Simulation summary

- hexagonal NbAuAl [#194]: PBEsol+DMFT long-time d-shell moment in the paramagnet (maximum over sites) 0.239 μ_B, largest instantaneous d-electron local moment 1.794 μ_B, quasiparticle mass enhancement 1.189
- rhombohedral MgIn2GeO6 [#146]: SevenNet-0+D3(BJ) (machine-learned potential) average volume per atom 11.3 A^3/atom
- hexagonal Zr4O2SbS [#187]: r2SCAN meta-GGA density of states N(E) averaged over approximately EF ± 0.2 eV 0.483 states/eV per atom
- NbWO5 [Amm2]: HISS+SOC density of states N(E) averaged over approximately EF ± 0.2 eV 0.150 states/eV per atom
- orthorhombic ordered Cd0.5Zn0.5Te [#25], (001) plane strained biaxially by -1%: DFT (PBEsol) average volume per atom 30.7 A^3/atom
- tetragonal ordered GaAs0.25Sb0.75 [#121]: SevenNet-0 (machine-learned potential) (remark: without LO-TO splitting) highest phonon wavenumber at q = 0 (without LO–TO splitting) 188 cm-1
- CaSc2Ir3 [P4/mmm]: DFT (PBEsol) calculated Eg 0.00 eV
- tetragonal Sc2S [#129]: r2SCAN meta-GGA (remark: without LO-TO splitting) highest phonon wavenumber at q = 0 (without LO–TO splitting) 348 cm-1
- monoclinic Tl2SnPbTe3 [#8]: PET-MAD-S 1.6 (machine-learned potential) formation energy from the elements -0.37 eV atom⁻¹
- tetragonal zinc monoxide (ZnO) [#131]: LDA+U average volume per atom 11.5 A^3/atom [experiment: ZnO (P63mc): volume = 11.90 Å³/atom (293 K, diffraction)]
- Y2ZnIn [Fm-3m]: r2SCAN meta-GGA lowest ω_opt(Γ) (< 0 if imaginary) 111.3 cm-1
- cubic Nb3AlC [#221]: PET-OMat-S (machine-learned potential) average volume per atom 16.0 A^3/atom
- tetragonal Pt2CoAl3 [#123]: PBEsol+DMFT long-time d-shell moment in the paramagnet (maximum over sites) 0.234 μ_B, largest instantaneous d-electron local moment 1.323 μ_B, quasiparticle mass enhancement 1.227
- tetragonal Cd4SnS5 [#139]: TM average volume per atom 20.7 A^3/atom
- trigonal PtZn2 [#164]: PET-OMat-S (machine-learned potential) lowest ω_opt(Γ) (< 0 if imaginary) 76.49 cm-1
- tetragonal BaMgGa3 [#119]: OFR2 density of states N(E) averaged over approximately EF ± 0.2 eV 0.352 states/eV per atom
- monoclinic AgSb3O6 [#10]: DFT-LDA lowest ω_opt(Γ) (< 0 if imaginary) -227.9 cm-1
- trigonal NaCaLaF6 [#143]: RPA@r2SCAN formation energy from the elements -3.99 eV atom⁻¹
- rhombohedral CaIn2PbCl6 [#146]: PET-MAD-S 1.6 (machine-learned potential) average volume per atom 32.1 A^3/atom
- tetragonal RbLiGa2S4 [#82], (100) plane strained biaxially by +3%: PET-OMAD-S (machine-learned potential) average volume per atom 24.1 A^3/atom
- orthorhombic Cd2Zn2STeSe2 [#38]: DFT (PBEsol) bulk modulus B0 56 GPa
- monoclinic Cu2In [#15], +2.4% biaxial (010) strain at constant perpendicular cell length: DFT-LDA density of states N(E) averaged over approximately EF ± 0.2 eV 0.287 states/eV per atom
- monoclinic Ag2ZnSiO4 [#7], uniaxial strain ε = +1% along [001]: HSE12 calculated minimum direct energy gap 2.823 eV, elastic strain energy 0.293 meV per atom, uniaxial stress (tension positive) 0.750 GPa
- Mg2Sc2Ni [I4/mmm], +1% biaxial strain in the (001) plane: HSE06 hybrid DFT (remark: without LO-TO splitting) highest phonon wavenumber at q = 0 (without LO–TO splitting) 282 cm-1
- tetragonal Sc3GaAlN5 [#107]: PET-MAD-S 1.6 (machine-learned potential) formation energy from the elements -1.57 eV atom⁻¹
- rhombohedral Mg2Hg5S7 [#160], +4.5% [0001]/[1-100] shear strain: PET-OMAD-S (machine-learned potential) (remark: without LO-TO splitting) highest phonon wavenumber at q = 0 (without LO–TO splitting) 355 cm-1
- zinc-blende cadmium monosulfide [#216]: DFT (PBEsol) calculated Eg 1.01 eV [experiment: band gap = 2.4 eV (sphalerite)]
- rhombohedral SrMgAuAg [#160]: MACE-MPA-0 (machine-learned potential) stiffness matrix element C44 16.89 GPa, Voigt-Reuss-Hill Poisson ratio ν_VRH 0.271, polycrystalline longitudinal elastic wave velocity vl 3.050 km s⁻¹, vt (polycrystal) 1.709 km s⁻¹, θD^el 190.8 K
- Sc2RuIr [P4/mmm]: HSE06 hybrid DFT (remark: doubtful: it includes the strain energy of another functional's geometry) energy of mixing ΔE_mix (reference states: ScIr and ScRu, both in space group Pm-3m) -46.09 meV per atom
- rhombohedral SrCaBi2O6 [#146], (10-10) plane strained biaxially by -1.5%: DFT (PBEsol) (remark: without LO-TO splitting) highest phonon wavenumber at q = 0 (without LO–TO splitting) 601 cm-1
- orthorhombic CaCd2Zn2Te5 [#44]: HSE06 hybrid DFT calculated minimum direct energy gap 1.930 eV
- BaBiAsO6 [P312]: HSE06 hybrid DFT (remark: doubtful: it includes the strain energy of another functional's geometry) formation energy from the elements -1.54 eV atom⁻¹